Calculated properties

Q: What does DFT (r2SCAN) give for tetragonal Zn2WZr5 [I4/mmm, no. 139] ((110) in-plane biaxial strain of -1%)?
A: The calculated band gap is 0.00 eV.

Q: What does r²SCAN+rVV10 give for WInOCl4 [C2/m]?
A: The calculated band gap is 0.00 eV.

Task: estimate the OFR2 result for trigonal ReCs2F6 [P-3m1, no. 164].
Answer: calculated band gap 1.92 eV

In the lab, Ba2BiTaO6 (R-3) shows a band gap of 3.2 eV (film, 40 nm, optical absorption).
Q: What does hybrid DFT (HSE06) give for Ba2BiTaO6 [C2/m] (-1% uniaxial strain along [100])?
A: The calculated band gap is 3.40 eV.

Q: What does hybrid DFT (HSE06) give for triclinic ZnCd2Mg2S5 [P1, no. 1] (ordering with P1 symmetry, 60% of pairs unlike)?
A: The calculated band gap is 3.12 eV.

Task: estimate the DFT-PBEsol result for tetragonal Cd4SnS2Te3 [I4mm, no. 107] (using the SnGe4S2Te3 cell parameters).
Answer: calculated band gap 0.00 eV

Task: estimate the hybrid DFT (HSE06) result for monoclinic VOCl2 [C2/m, no. 12] (using the NbOCl2 cell parameters).
Answer: calculated band gap 1.40 eV

Task: estimate the HSE03 result for ScHI2 [R3m].
Answer: calculated band gap 2.72 eV

Q: What does SCAN+rVV10 give for orthorhombic HgLi2SiSe4 [Fmm2, no. 42]?
A: The calculated band gap is 1.51 eV.

Task: estimate the PBEsol+DMFT result for tetragonal MnCa2O4 [I4/mmm, no. 139] (remark: not the ground state).
Answer: calculated band gap 1.67 eV

Q: What does N12 give for orthorhombic Mo3CAs [Cmcm, no. 63]?
A: The calculated band gap is 0.00 eV.

Task: estimate the RS-DDH result for monoclinic C28H16N2 [C2/c, no. 15] (pressure: 4.5 GPa).
Answer: calculated band gap 2.46 eV

Q: What does hybrid DFT (HSE06) give for rhombohedral Ga3In4P6Sb [R3m, no. 160] (using the In4Ga3As6Sb cell parameters)?
A: The calculated band gap is 0.00 eV.

Task: estimate the BLYP result for Rh4CuAl5 [P4/mmm] (+1.2% biaxial strain in the (001) plane).
Answer: calculated band gap 0.00 eV

Task: estimate the M08-HX result for orthorhombic Hg3PbS2Se2 [Pmm2, no. 25] (ordered variant in Aem2).
Answer: calculated band gap 3.35 eV

Task: estimate the HSE06+D3(BJ) result for triclinic C10H6F6N2O2 [P-1, no. 2].
Answer: calculated band gap 4.03 eV

Q: What does PBEsol+DMFT give for tetragonal BiPd2Y [P4/mmm, no. 123] (ordering with P4/mmm symmetry, 67% of pairs unlike)?
A: The calculated band gap is 0.00 eV.

Q: What does DFT (r2SCAN) give for CsNa2As [Fm-3m]?
A: The calculated band gap is 1.19 eV.

Q: What does r²SCAN+D3(BJ) give for tetragonal MgAu4Ca5 [P4/mmm, no. 123]?
A: The calculated band gap is 0.00 eV.

Measurements on VLi3O4 (Pmn21) find an optical gap of 3.87 eV (single crystal, UV-visible transmission edge).
Task: estimate the DD-r²SCANH result for tetragonal VLi3O4 [I-42m, no. 121].
Answer: calculated band gap 7.31 eV

Q: What does DFT (r2SCAN) give for monoclinic ordered Zr0.375Hf0.625Si [Pm, no. 6]?
A: The calculated band gap is 0.00 eV.

In experiments on S (Fddd), the band gap is 2.65 eV (298 K).
Task: estimate the HSE06+D3 result for S [P3221].
Answer: calculated band gap 3.45 eV

Task: estimate the hybrid DFT (HSE06) result for monoclinic Tl5Ir2 [C2/c, no. 15].
Answer: calculated band gap 0.00 eV

Q: What does DD-PBE0 give for rhombohedral Ag3Cs2FrSb2 [R-3m, no. 166]?
A: The calculated band gap is 1.80 eV.